First-principles data

- Sb4S3Te3, point defect Pb_Sb (site 2 of 2) in a sheet, 1/8 substitution: GGA-PBE unit-cell parameter a 4.144 Å, b 7.196 Å, geometric thickness (center to center of the outermost atoms) 7.270 Å, average distance from the dopant site to its 6 nearest neighbors 3.114 Å, relative variation of the area per atom 1.773 %
- B1 indium mononitride: GGA-PBEsol unit-cell parameter a 4.650 Å, mass per unit volume 8.511 g/cm^3, mean NN distance 2.325 Å, average distance from In to its 6 nearest neighbors 2.325 Å; vs experiment: InN (wurtzite, P63mc): density 6.88 g/cm³ (300 K)
- YSc2In2N5 (R3m, rhombohedral), point defect Ti_Y, 1/4 substitution: GGA-PBE unit-cell parameter a 3.300 Å, c-axis length 39.76 Å, average distance from the dopant site to its 6 nearest neighbors 2.237 Å, ΔV_atom/V_atom -1.864 %
- Nb2SC MAX phase, point defect N_C, 1/8 substitution: GGA-PBEsol unit-cell parameter a 3.259 Å, c-axis length 11.58 Å, average distance from the dopant site to its 6 nearest neighbors 2.174 Å, ΔV_atom/V_atom -0.200 %
- Nb2CAs MAX phase: r2SCAN meta-GGA unit-cell parameter a 3.345 Å, c-axis length 11.87 Å; vs experiment: a = 3.31, c = 11.9 Å (MAX phase)
- TaMoN2 (P6_3/mmc, hexagonal), point defect O_N, dopant: O, 25%: r2SCAN meta-GGA unit-cell parameter a 2.886 Å, c-axis length 11.80 Å, average distance from the dopant site to its 6 nearest neighbors 2.331 Å, ΔV_atom/V_atom 1.830 %
- In2GaPAs2 (Cm, monoclinic): GGA-PBEsol unit-cell parameter a 13.74 Å, b 4.152 Å, c-axis length 5.881 Å, mass per unit volume 5.250 g/cm^3, mean NN distance 2.457 Å, conventional-cell β 115.2 °
- C14 HfAl2 (P63/mmc), Sc substituting for Hf, 1 in 12: r2SCAN meta-GGA unit-cell parameter a 5.232 Å, c-axis length 8.678 Å, average distance from the dopant site to its 16 nearest neighbors 3.125 Å, ΔV_atom/V_atom 0.357 %
- tungsten hemiboride (W2B) (I4/mcm, tetragonal): GGA-PBEsol unit-cell parameter a 5.542 Å, c-axis length 4.751 Å; vs experiment: a = 5.56, c = 4.74 Å (CuAl2 type (C16))
- HfZrPtS6, two-dimensional (2D) nanosheet: GGA-PBE unit-cell parameter a 6.175 Å, geometric thickness (center to center of the outermost atoms) 2.903 Å
- monoclinic HfO2 (P21/c): GGA-PBE unit-cell parameter a 5.141 Å, b 5.190 Å, c-axis length 5.325 Å, mass per unit volume 9.984 g/cm^3, mean NN distance 2.080 Å, conventional-cell β 99.69 °; vs experiment: a = 5.117, b = 5.175, c = 5.291 Å (on the paper's own axes), density 10.108 g/cm³ (monoclinic, baddeleyite type, 298 K, X-ray density)
- Th3In5 (Cmcm): r2SCAN meta-GGA unit-cell parameter a 10.31 Å, b 8.281 Å, c-axis length 10.41 Å
- ditantalum silicide (Ta2Si) (I4/mcm, tetragonal), point defect Ni_Si, 1/8 substitution: r2SCAN meta-GGA unit-cell parameter a 6.183 Å, c-axis length 5.005 Å, average distance from the dopant site to its 10 nearest neighbors 2.577 Å, ΔV_atom/V_atom -0.382 %
- Li2TaNbO6 (R3, rhombohedral), point defect Hf_Ta, 1/4 substitution: GGA-PBEsol unit-cell parameter a 5.146 Å, c-axis length 13.87 Å, average distance from the dopant site to its 6 nearest neighbors 2.067 Å, ΔV_atom/V_atom 1.033 %
- Lu2Si2O7 (C2/m): GGA-PBE unit-cell parameter a 6.817 Å, b 8.944 Å, c-axis length 4.780 Å, mass per unit volume 6.040 g/cm^3, mean NN distance 1.749 Å, conventional-cell β 102.2 °; vs experiment: a = 6.762, b = 8.835, c = 4.711 Å (293 K, X-ray diffraction, on the paper's own axes), density 6.23 g/cm³ (thortveitite type, monoclinic)
- bismuth antimonide (BiSb) (P2_1/m, monoclinic), point defect Pb_Bi, dopant: Pb, 6.25%: GGA-PBE unit-cell parameter a 4.825 Å, b 4.458 Å, c-axis length 6.478 Å, average distance from the dopant site to its 6 nearest neighbors 3.288 Å, ΔV_atom/V_atom -0.244 %
- Mg2ZnSTe2 (P3m1, trigonal): GGA-PBE unit-cell parameter a 4.335 Å, c-axis length 10.77 Å, mass per unit volume 3.801 g/cm^3, mean NN distance 2.603 Å, shortest nearest-neighbor distance 2.449 Å
- WO3 (Cmcm), under +2.4% of biaxial strain in the (010) plane: GGA-PBE unit-cell parameter a 5.645 Å, b 5.419 Å, c-axis length 7.718 Å
- Cs2LiInCl4 (P4mm, tetragonal), point defect Se_Cl (next to 1 Li), 1/16 substitution: GGA-PBEsol unit-cell parameter a 4.898 Å, c-axis length 11.41 Å, ⟨dNN⟩ at the dopant site 2.553 Å, ΔV_atom/V_atom 0.416 %
- hexagonal diiron phosphide, point defect As_P (site 2 of 2), 1/9 substitution: GGA-PBE unit-cell parameter a 5.810 Å, c-axis length 3.473 Å, average distance from the dopant site to its 9 nearest neighbors 2.381 Å, ΔV_atom/V_atom 1.556 %
- SnGe5Si2 (P3m1, trigonal): GGA-PBE unit-cell parameter a 4.084 Å, c-axis length 13.47 Å
- YTaSi2 (Pmc2_1, orthorhombic): GGA-PBEsol unit-cell parameter a 3.784 Å, b 5.300 Å, c-axis length 6.947 Å, mass per unit volume 7.770 g/cm^3, mean NN distance 2.571 Å, shortest nearest-neighbor distance 2.428 Å
- copper zinc tin sulphide (Cu2ZnSnS4) (I-4, tetragonal), point defect Hg_Zn, 1/4 substitution: GGA-PBEsol unit-cell parameter a 5.407 Å, c-axis length 10.83 Å, average distance from the dopant site to its 4 nearest neighbors 2.523 Å, ΔV_atom/V_atom 1.772 %
- K2SbNbO6 (Pmm2, orthorhombic), point defect Na_K, 1/8 substitution: r2SCAN meta-GGA unit-cell parameter a 3.972 Å, b 7.917 Å, c-axis length 4.001 Å, average distance from the dopant site to its 12 nearest neighbors 2.789 Å, ΔV_atom/V_atom -0.523 %
- TiTaSi4 (P2/c, monoclinic): GGA-PBEsol unit-cell parameter a 4.759 Å, b 8.564 Å, c-axis length 4.761 Å, conventional-cell β 119.7 °
- Sc5Al2N7 (C2/m, monoclinic), point defect C_N (site 3 of 4), dopant: C, 7.14%: r2SCAN meta-GGA unit-cell parameter a 10.30 Å, b 3.105 Å, c-axis length 9.419 Å, average distance from the dopant site to its 6 nearest neighbors 2.208 Å, ΔV_atom/V_atom 0.846 %
- zinc-blende InP (F-43m): DFT-LDA unit-cell parameter a 5.823 Å, mass per unit volume 4.906 g/cm^3, mean NN distance 2.521 Å, shortest nearest-neighbor distance 2.521 Å; vs experiment: a = 5.869 Å (cubic), density 4.78 g/cm³ (single crystal, 298 K)
- Pt2HgSe3 (P-3m1), Sb substituting for Hg, 16.7% Sb: GGA-PBE unit-cell parameter a 7.544 Å, c-axis length 5.467 Å, average distance from the dopant site to its 6 nearest neighbors 3.021 Å, ΔV_atom/V_atom 0.727 %
- SnGe2SeTe2 (P3m1, trigonal), point defect P_Se, 1/4 substitution: rev-vdW-DF2 unit-cell parameter a 4.149 Å, c-axis length 10.88 Å, average distance from the dopant site to its 6 nearest neighbors 2.755 Å, ΔV_atom/V_atom -2.009 %
- HfZrSe2Te2 (P2/m, monoclinic), point defect I_Te, 1/8 substitution: r²SCAN+D3(BJ) unit-cell parameter a 6.619 Å, b 3.871 Å, c-axis length 6.674 Å, average distance from the dopant site to its 3 nearest neighbors 3.007 Å, ΔV_atom/V_atom 0.258 %
- La2GaAlO6 (I4/m): GGA-PBEsol unit-cell parameter a 5.383 Å, c-axis length 7.712 Å, mass per unit volume 6.992 g/cm^3, mean NN distance 2.020 Å, shortest nearest-neighbor distance 1.893 Å
- Cs3AlF6 (Fm-3m), O substituting for F, 1 in 24: GGA-PBE unit-cell parameter a 9.438 Å, ⟨dNN⟩ at the dopant site 1.883 Å, ΔV_atom/V_atom 0.485 %